Computed values

| Formula | Space group | System | Functional | Remark | Result | experiment |
|---|---|---|---|---|---|---|
| LaVS4 | P2/m, No. 10 | - | r2SCAN+D3(BJ)-ATM | doubtful: it includes the strain energy of another functional's geometry | ΔEf -1.44 eV atom⁻¹ | - |
| α-MoSi2 | I4/mmm | +1.5% biaxial strain in the (110) plane | MACE-MPA-0 (machine-learned potential) | - | lowest Γ-point phonon frequency excluding acoustic modes (imaginary reported as negative) 230.2 1/cm | - |
| Mg2CdCo3O6 | R3 | - | PBEsol | not the ground state | ΔEf -1.30 eV atom⁻¹ | - |
| hafnium germanate | P-4m2, No. 115 | - | rev-vdW-DF2 | - | volume per atom 10.6 Å3/atom | HfGeO4 (I41/a): volume = 10.34 Å³/atom (diffraction) |